Computed values

crystal, symmetry, case, theory, remark, bulk modulus [GPa], observed
InAs, P63mc, on the lattice of InSb, GGA-PBE, -, 15, unstrained InAs (F-43m): bulk modulus = 58 GPa (300 K)
In3BP4, "R3m, no. 160", -, PET-OMAD-S (machine-learned potential), -, 73, -
CdSrNF, "R3m, no. 160", -, SevenNet-0 (machine-learned potential), doubtful: it relaxed to a cell whose proportions differ from the given one's by over 8%, 33, -
Se, "P3_121, no. 152", -, PBE+D3, -, 22, "bulk modulus = 14.9 GPa (single crystal, high-pressure single-crystal X-ray diffraction)"
SiGe11, "P3m1, no. 156", -, PET-MAD-S 1.6 (machine-learned potential), -, 63, -
Li2MgPb, Fm-3m, on the lattice of Li2CdPb, MACE-MPA-0 (machine-learned potential), -, 23, -
In5PSb4, "R3m, no. 160", -, PET-OMat-S (machine-learned potential), -, 40, -
B2NP, "R3m, no. 160", -, GGA-PBE, -, 213, -
Nb2CSi, "R-3m, no. 166", -, PET-MAD-S 1.6 (machine-learned potential), -, 197, -
SiSn, "Imm2, no. 44", -, GFN1-xTB (tight binding), -, 62, -
Y2TlGaO6, "R3, no. 146", -, MACE-MPA-0 (machine-learned potential), -, 137, -
Ba2SnNbO6, "P4/mmm, no. 123", -, SevenNet-l3i5 (machine-learned potential), -, 114, -
Rb2AuInI6, P4/mmm, -, PET-OMat-S (machine-learned potential), -, 19, -
ScInAlN3, P3m1, -, DFT-LDA, -, 227, -
Sr2TaSnO6, P4/mmm, -, SevenNet-0 (machine-learned potential), -, 132, -
Co3HgC, "Pm-3m, no. 221", -, MACE-MPA-0 (machine-learned potential), -, 183, -